{"compound": "Co2Cu2AlGaAs2", "space_group": "Pm", "system": "-1.2% biaxial strain in the (100) plane", "method": "optB88-vdW", "density of states within about 0.2 eV of the Fermi level [states/eV per atom]": 0.411}
{"compound": "zinc-blende magnesium selenide", "method": "DFT (LDA)", "mean electronic relative permittivity": 4.816, "long-wavelength refractive index (mean over directions)": 2.195, "birefringence (extraordinary less ordinary index)": 0.000, "experiment": "MgSe (phase not stated): refractive index 2.44 (at 589 nm); MgSe (rock-salt, Fm-3m): electronic permittivity 5.95"}
{"compound": "BN", "space_group": "F-43m", "method": "WC", "volume [Å³ per atom]": 6.0, "experiment": "volume 5.91 Å³/atom (diffraction)"}
{"compound": "LaBi2O4Cl", "space_group": "P4/mmm, No. 123", "method": "MACE-MPA-0 (machine-learned potential)", "volume [Å³ per atom]": 18.5}
{"compound": "TaNbP2", "space_group": "Imm2", "method": "DFT (r2SCAN)", "remark": "without LO-TO splitting", "highest zone-center phonon frequency [cm⁻¹]": 400}
{"compound": "Sn2SSe3", "space_group": "P3m1", "method": "PBE+D3(BJ)", "formation energy [eV per atom]": -0.41}
{"compound": "Mg3ZnS4", "space_group": "Pm-3m, No. 221", "method": "DFT (PBEsol)", "shear modulus (Hill average) [GPa]": 54.09, "Young's modulus (Hill average) [GPa]": 133.4, "elastic constant C11 [GPa]": 155.8, "elastic constant C12 [GPa]": 46.86, "elastic constant C44 [GPa]": 53.85, "Poisson's ratio (Hill average)": 0.233}
{"compound": "ZrSi7C8", "space_group": "P3m1, No. 156", "method": "DFT (PBE)", "calculated band gap [eV]": 0.86}
{"compound": "VB2 (vanadium diboride)", "space_group": "P6_3/mmc, No. 194", "method": "DFT (PBEsol)", "formation energy [eV per atom]": -0.67, "experiment": "VB2 (P6/mmm): formation enthalpy -203.7 kJ/mol, or -0.7037 eV/atom (298 K, phase equilibria)"}
{"compound": "Ge2SbScTe5", "space_group": "P3m1, No. 156", "system": "at the lattice parameters of Ge2SbGaTe5", "method": "hybrid DFT (HSE06)", "remark": "doubtful: the step to a band edge, which was taken from another method's bands, may not hold here", "calculated band gap [eV]": 0.50}
{"compound": "O3-sodium chromite", "method": "LDA (VWN)", "calculated band gap [eV]": 0.87}
{"compound": "Sn2ScTaO6", "space_group": "P4/mmm, No. 123", "system": "at the lattice parameters of Sn2AlTaO6", "method": "DFT (PBE)", "mean distance to the nearest neighbour [Å]": 2.092, "mean distance from the Sc site to its 6 nearest neighbours [Å]": 1.991}
{"compound": "CSi9", "space_group": "I-4, No. 82", "method": "SevenNet-0 (machine-learned potential)", "volume [Å³ per atom]": 18.1}
{"compound": "CdI2-type hafnium diselenide", "system": "under biaxial strain of -1.6% in the (0001) plane", "method": "PBE+D3(BJ)", "energy relative to the unstrained cell [meV/atom]": 5.832, "mean in-plane stress, positive in tension [GPa]": -2.428}
{"compound": "InGaTe2", "system": "free-standing 2D crystal", "method": "SCAN", "remark": "doubtful", "electron affinity [eV]": 3.96}
{"compound": "Zn2CdGa2GeO8", "space_group": "Cm, No. 8", "system": "-1.5% strain applied along the [010] axis", "method": "DFT (PBE)", "lattice constant a [Å]": 17.73, "lattice constant b [Å]": 3.151, "lattice constant c [Å]": 5.853, "density [g/cm³]": 5.940, "mean distance to the nearest neighbour [Å]": 1.969, "shortest distance from Ga to its first shell of neighbours [Å]": 1.861}
{"compound": "FeSbS4", "space_group": "Cm", "method": "PBE+D3(BJ)", "density of states within about 0.4 eV of the Fermi level [states/eV per atom]": 0.751, "largest spin moment on one atom [μB]": 1.868}
{"compound": "Pd3In2Bi2", "space_group": "C2/m", "method": "SevenNet-0 (machine-learned potential)", "formation energy [eV per atom]": -0.39}
{"compound": "SnSi2", "space_group": "P6/mmm, No. 191", "method": "GFN1-xTB (tight binding)", "remark": "doubtful: it relaxed to a cell whose proportions differ from the given one's by over 8%", "volume [Å³ per atom]": 17.1}
{"compound": "K6ZnTe4", "space_group": "P6_3mc, No. 186", "system": "under biaxial strain of -1% in the (0001) plane", "method": "HSE06@PBE", "calculated smallest direct gap [eV]": 2.358}
{"compound": "bcc tungsten", "method": "SevenNet-0 (machine-learned potential)", "shear modulus (Hill average) [GPa]": 31.35, "Young's modulus (Hill average) [GPa]": 90.88, "elastic constant C11 [GPa]": 366.9, "elastic constant C12 [GPa]": 267.1, "elastic constant C44 [GPa]": 22.75, "Poisson's ratio (Hill average)": 0.450, "experiment": "shear modulus 152.5 GPa (bcc alpha-W, surface Brillouin spectroscopy), Young's modulus 400 GPa (bulk), C11 501 GPa (bcc), C12 198 GPa (bcc), C44 151.4 GPa (bcc, single crystal, 298 K), Poisson's ratio 0.28 (polycrystal, 295 K)"}
{"compound": "Cs2Li2SiO4", "space_group": "P-1, No. 2", "system": "under biaxial strain of -2.4% in the (100) plane", "method": "DFT (PBE)", "lattice constant a [Å]": 5.677, "lattice constant b [Å]": 5.663, "lattice constant c [Å]": 9.289, "density [g/cm³]": 4.259, "mean distance to the nearest neighbour [Å]": 2.013, "shortest distance from O to its first shell of neighbours [Å]": 1.636, "experiment": "Cs2Li2SiO4 (P-1): a = 5.581 Å (powder, Guinier-Simon X-ray diffraction, on the paper's own axes)"}
{"compound": "PbGe2S3", "space_group": "P-3m1, No. 164", "method": "DFT (r2SCAN)", "volume [Å³ per atom]": 21.8}
{"compound": "VWO4", "space_group": "I-4m2, No. 119", "method": "DFT (PBEsol)", "density of states within about 0.2 eV of the Fermi level [states/eV per atom]": 0.341, "shear modulus (Hill average) [GPa]": 124.1, "Young's modulus (Hill average) [GPa]": 311.3, "elastic constant C11 [GPa]": 733.2, "elastic constant C12 [GPa]": 100.7, "elastic constant C13 [GPa]": 31.33}
{"compound": "Pb3S2Se", "space_group": "I4/mmm", "method": "PET-MAD-S 1.6 (machine-learned potential)", "formation energy [eV per atom]": -0.69}
{"compound": "TaW2PtSe8", "space_group": "P-6m2, No. 187", "method": "PBE+D3(BJ)", "formation energy [eV per atom]": -0.43}
{"compound": "Sr2PbHfO6", "space_group": "Fm-3m", "method": "DFT (r2SCAN)", "calculated smallest direct gap [eV]": 3.191}
{"compound": "zinc-blende cadmium selenide", "system": "strained +2.25% in shear between [001] and [110]", "method": "GW (G0W0 from PBE)", "calculated smallest direct gap [eV]": 1.163, "experiment": "unstrained CdSe (zincblende, F-43m): band gap 1.7 eV (300 K)"}
{"compound": "WC", "space_group": "P63mc", "method": "DFT (LDA)", "formation energy [eV per atom]": 0.45, "experiment": "WC (P-6m2): formation enthalpy -38 kJ/mol (298 K)"}
{"compound": "GaAlO3", "space_group": "R32, No. 155", "method": "DFT (PBE)", "mean electron effective mass [electron masses]": 0.30}
{"compound": "IrCuHg2", "space_group": "P4/mmm, No. 123", "method": "BLYP", "density of states within about 0.2 eV of the Fermi level [states/eV per atom]": 0.421, "mean Fermi velocity [10⁵ m/s]": 6.426}
{"compound": "NaSnFBr2", "space_group": "P4/mmm, No. 123", "method": "PET-MAD-S 1.6 (machine-learned potential)", "remark": "without LO-TO splitting", "highest zone-center phonon frequency [cm⁻¹]": 154}